First-principles data

formula, space group, system, experiment, method, remark, formation energy from the elements [eV atom⁻¹]
CsMgCl3, P63/mmc, -, -, DFT-LDA, doubtful: it includes the strain energy of another functional's geometry, -2.15
rock-salt LaAs, Fm-3m, -, formation enthalpy -73 kcal/mol (NaCl structure), DFT (PBE), -, -1.57
ordered Cd0.5Zn0.5O, "R3m, No. 160", -, -, PW91, doubtful: it includes the strain energy of another functional's geometry, -1.23
ordered Hf0.5Ti0.5N, "P-3m1, No. 164", -, -, RPBE, doubtful: it includes the strain energy of another functional's geometry, -1.40
CdSnP2, R3m, -, CdSnP2 (I-42d): formation enthalpy -89.8 kJ/mol, DFT (PBE), -, -0.04
BaSnPCl, R3m, -, -, DFT-LDA, doubtful: it includes the strain energy of another functional's geometry, -1.21
yttrium scandium aluminum nitride (Y2ScAl5N8), "P1, No. 1", -, -, DFT-LDA, -, -1.83
indium gallium selenide (In2GaSe3), "P1, No. 1", -, -, DFT-LDA, doubtful: it includes the strain energy of another functional's geometry, -0.49
3R-NbSe2, "R3m, No. 160", "2D slab, 1-layer", -, DFT-LDA, doubtful: it includes the strain energy of another functional's geometry, -0.83
strontium zirconium oxide (SrZrO3), "Imma, No. 74", -, SrZrO3 (Pnma): formation enthalpy -422.6 kcal/mol (298 K), MACE-MPA-0 (machine-learned potential), -, -3.40
ordered Hf0.5Zr0.5Si, "Pmn2_1, No. 31", -, -, PW91, doubtful: it includes the strain energy of another functional's geometry, -0.86
2H-MoTe2, "P6_3/mmc, No. 194", -, "MoTe2 (P21/m): formation enthalpy -84 kJ/mol (powder, 298.15 K, quoted from O'Hare and Hope)", DFT-LDA, -, -0.29
Ge3Si5C5Sn3, "Pm, No. 6", -, -, DFT (PBEsol), -, 0.43
ordered Sn1.5Ge1.5N4, "P-6, No. 174", -, -, DFT-LDA, doubtful: it includes the strain energy of another functional's geometry, -0.16
HfSSe, "C2/m, No. 12", -, -, PET-OMat-S+D3(BJ) (machine-learned potential), -, -1.52
ordered Sn0.5Ge0.5Se, "Pmc2_1, No. 26", "2D slab, 1-layer", -, PET-MAD-S 1.6 (machine-learned potential), doubtful: it includes the strain energy of another functional's geometry, -0.23
vanadium cobalt silicide (VCoSi), "F-43m, No. 216", -, -, optB86b-vdW, doubtful: it includes the strain energy of another functional's geometry, -0.56
LiSrB3S6, Cc, -, -, DFT (PBE), -, -0.92
ordered GeTe0.5Se0.5, -, 2D slab, -, DFT (PBE), -, -0.11
Ta2MoCo9, R3m, -, -, DFT (PBE), doubtful: it includes the strain energy of another functional's geometry, -0.14
RhCuAl2, C2/m, -, -, PET-MAD-S 1.6 (machine-learned potential), -, -0.48
Zr2CN, "R-3m, No. 166", -, -, DFT (PBE), doubtful: it includes the strain energy of another functional's geometry, -1.51
Y3In3AlGaN8, "Cm, No. 8", -, -, DFT-LDA, -, -0.95
Cd2PCl, "P3m1, No. 156", "2D slab, 1-layer", -, PBEsol+D3, -, -0.22